Computed values

| Compound | Symmetry | System | Method | Remark | Result | lab value |
|---|---|---|---|---|---|---|
| AuCoO₂(112̄0) | #166 | 10.0 Å slab | HSE12s | - | calculated band gap 1.10 eV | - |
| Mg₂La₈In(0 0 1) | #12 | 22.8 Å slab | DFT-HSE06 | - | density of states within about 0.2 eV of the Fermi level 0.888 states/eV per atom | - |
| Pd₈Cu | - | (110)-cut slab, ~12 Å thick ({100} of the parent cubic lattice), outermost Pd replaced by Pt | DFT-HSE06 | - | work function 5.79 eV | - |
| Zr₆C₃O₂ | #12 | neutral vacancy on the C sublattice (site 1 of 2), 33-atom simulation cell | DFT-PBEsol | - | density of states within about 0.4 eV of the Fermi level 0.369 states/eV per atom | - |
| high-pressure hexagonal Li₂CO₃ | - | Mg-for-Li substitution, site fraction 1/12 | DFT-HSE06 | - | calculated widest gap near the Fermi level 5.429 eV; calculated gap between filled and empty levels 0.000 eV | undoped Li2CO3 (C2/c): optical gap 7.5 eV (roughly, between 7.1 and 7.6 eV by the onset's assumed shape, at 295 K, by reflection electron energy loss spectroscopy) |
| La2Pd4InSi3 | P-4m2 | neutral La vacancy, 30-atom cell, from the pure elements | r²SCAN+SOC | doubtful: it includes the strain energy of another functional's geometry | defect formation energy 4.38 eV | - |
| ScTiCu₄Al₂ | #123 | Si-for-Al substitution (14-fold site), site fraction 1/8 | DFT-PBEsol | - | substitution energy 0.27 eV | - |
| Mg₂TeS | #8 | - | DFT-HSE06 | - | energy of formation -1.24 eV/atom | - |
| NbMoSi₂C₄ | #156 | Sb-for-Si substitution (site 1 of 2), site fraction 1/8 | DFT-HSE06 | doubtful: the cell isn't fully relaxed | density of states within about 0.4 eV of the Fermi level 0.347 states/eV per atom | - |
| LiGaSSe | #9 | - | PET-OMat-S (machine-learned potential) | - | volume 22.2 Å³/atom | - |
| CaMnRuSi₂ | #119 | Ge-for-Si substitution, site fraction 1/10 | WC | - | density of states within about 0.4 eV of the Fermi level 0.518 states/eV per atom; spin polarisation near the Fermi level -9.24 %; net spin moment of the cell 12.5 μB; largest spin moment on one atom 2.642 μB | - |
| TiNb₂Si₂ | #127 | In-for-Si substitution, site fraction 1/12 | DFT-PBEsol | - | substitution energy 2.74 eV | - |